Q: What does HSE12s give for the Ag-Tl compound AgTl₅ (I4/mcm)?
A: The atomic volume is 29 Å³ per atom.

Task: estimate the HSE06 result for the Co-Ni-Al compound Co₃NiAl₂ (Cm) (biaxial ε∥ = -1.6%, (100) plane).
Answer: calculated E_gap 0.0 eV

Task: estimate the PET-OMAD-S (machine-learned potential) result for the titanium scandium indium nitride Ti₆ScInN₂ (P4/mmm).
Answer: atomic volume 15 Å³ per atom

Task: estimate the HSE06+D3 result for C₆H₈N₂O₂ (P2₁/c) (biaxial ε∥ = +1%, (010) plane).
Answer: atomic volume 9 Å³ per atom
When unstrained C6H8N2O2 (P21/c) is measured, the volume is 9.31 Å³/atom (293 K, diffraction).

Task: estimate the r2SCAN result for the Rb-Cd-Zn-Sn compound Rb₄CdZnSn₂ (C2/m).
Answer: shear sound speed (polycrystalline) 1.318 km s⁻¹ and θD^el 127.5 K

Q: What does HSE06+BSE give for BI3 (P63/m) (at 2 GPa)?
A: The exciton binding energy (lowest direct state) is 1.177 eV.

Q: What does MACE-MPA-0 (machine-learned potential) give for the plutonium selenide PuSe₂ (P4/nmm) (biaxial ε∥ = +1.5%, (001) plane)?
A: The atomic volume is 23 Å³ per atom.

Task: estimate the HSE06 result for the Ir-Co compound Ir₃Co₄ (R3m) (uniaxial strain ∥ [11̄00]: +2%).
Answer: net magnetization 1.2 Bohr magnetons per atom

Task: estimate the HSE06+D3(BJ) result for C10H12O8 (P-1) (at 4.5 GPa).
Answer: calculated direct band gap 4.525 eV

Task: estimate the PET-OMat-S (machine-learned potential) result for ThSi2-type YSi₂ (I4₁/amd).
Answer: E_f -0.5 eV atom⁻¹

Q: What does r2SCAN give for the copper tin telluride Cu₂SnTe₃ (Imm2) (under 2 GPa)?
A: The atomic volume is 28 Å³ per atom.

Q: What does r2SCAN give for the Ta-Nb-Au compound Ta₂Nb₃Au (Cmmm)?
A: The bulk modulus K is 192 GPa.

Q: What does PBEsol give for Ba3Sc2Cu2O5S2 (I4/mmm) (+0.5% biaxial strain in the (110) plane)?
A: The electron band mass is 0.46 m_0.

Q: What does LDA give for fcc Ar (Fm-3m) (at 6 GPa)?
A: The atomic volume is 22 Å³ per atom.

Q: What does r2SCAN give for Al₂In₂PSb₃ (P4̄m2)?
A: The orientationally averaged effective hole mass (harmonic average) is 0.152 m_0, the isotropic shear modulus μ (Hill approximation) is 29.91 GPa, the Young's modulus E in the Hill approximation is 75.65 GPa, the elastic tensor component C11 is 99.50 GPa and the elastic tensor component C12 is 21.14 GPa.

Task: estimate the rVV10 result for C8H7SbTe2 (P21).
Answer: calculated direct band gap 0.722 eV